Simulation summary

compound & symmetry & system & experiment & theory & remark & result \\
\hline
CaPd2GeSi & P4/nmm & - & - & HISS & - & average DOS within approximately ±0.4 eV of the Fermi level 0.347 states/eV per atom \\
hafnium tantalum silicide HfTaSi & Pnma, no. 62 & - & - & r2SCAN+rVV10 & - & formation enthalpy -0.8 eV/atom \\
Pt6AgAu & P4/mmm & 1 + 1 superlattice & - & vdW-DF-cx & - & atomic volume 16 Å³ per atom \\
tetragonal germanium arsenide & - & - & - & SOGGA & - & formation enthalpy 0.0 eV/atom \\
intermetallic TaCo & Pm-3m, no. 221 & - & - & MS-PBEl & not the ground state & atomic volume 14 Å³ per atom \\
Ca2SiGeO6 & R-3m, no. 166 & 2/2 superlattice & - & HSE06 & - & atomic volume 10 Å³ per atom \\
intermetallic Fe6RuIr & P-3m1, no. 164 & 2/2 superlattice & - & r²SCAN & - & density ρ 11.92 g cm⁻³; nearest-neighbor distance averaged over all atoms 2.433 angstrom; unit-cell parameter a 5.050 angstrom; lattice constant c 7.926 angstrom; average distance from Ir to its 12 nearest neighbors 2.514 angstrom; average distance from Ru to its 12 nearest neighbors 2.508 angstrom \\
Hf4Os2Al3In3 & P-6m2 & 1 + 1 superlattice & - & LDA & doubtful: it includes the strain energy of another functional's geometry & formation enthalpy -0.3 eV/atom \\
intermetallic PdGa & Pm-3m, no. 221 & - & PdGa (P213): formation enthalpy = -143 kJ/mol (give or take 0.024, by high-temperature direct synthesis calorimetry) & PET-OMat-S (machine-learned potential) & - & formation enthalpy -0.6 eV/atom \\
copper aluminum gallium oxide Cu2AlGaO4 & P-6m2, no. 187 & 2/2 superlattice & - & PBEsol & - & Hill shear modulus 71.70 GPa; polycrystalline Young's modulus (Hill) 189.2 GPa; Hill-averaged Poisson ratio 0.320; longitudinal wave velocity of the polycrystalline aggregate 6.860 km/s; speed of sound (shear waves, polycrystal) 3.533 km/s; Debye temperature from elastic wave velocities 539.6 K \\
CrHfCN & I-4m2, no. 119 & 1/1 superlattice & - & LDA & - & net magnetization 0.5 μ_B/atom \\
BaSrCd2Bi2H2 & P4mm, no. 99 & 1/1 superlattice & - & rev-vdW-DF2 & - & median photon energy of the optical transitions 2.558 eV \\